First-principles data

When CdLi2S4Si (Pmn21) is measured, the band gap is 3.76 eV and the density is 2.88 g/cm³ (orthorhombic, X-ray density). When wurtz-stannite CdLi₂S₄Si is calculated with HSEsol, the computed minimum direct energy gap is 3.89 eV, the D_calc is 2.91 g/cm3 and the energy above the convex hull of competing phases is -33 meV atom⁻¹.
We ran r²SCAN on the sodium praseodymium manganese oxide NaPrMn₂O₆ (Cmmm, orthorhombic) (remark: 4f levels left out) and found that its computed minimum direct energy gap is 0.98 eV.
We ran HSE on AsCa₂O₆Sc (R-3, rhombohedral) and found that its computed minimum direct energy gap is 5.59 eV and its D_calc is 4.40 g/cm3.
We ran r2SCANh on BiCl₂LaO₂ (Pmma, orthorhombic) and found that its computed minimum direct energy gap is 5.22 eV and its D_calc is 6.46 g/cm3.
We ran HSE on FLiMo₂S₄ (R-3m, rhombohedral) and found that its computed minimum direct energy gap is 2.13 eV.
When Li2VI4 (Cmmm) is calculated with HSE, the computed minimum direct energy gap is 3.92 eV.
When BaOS₂Si (P2₁2₁2₁, orthorhombic) is calculated with GGA-PBE, the computed minimum direct energy gap is 3.99 eV.
When the cesium calcium lanthanum bromide Cs₂CaLaBr₆ (R3m, rhombohedral) is calculated with r²SCAN, the computed minimum direct energy gap is 0.84 eV.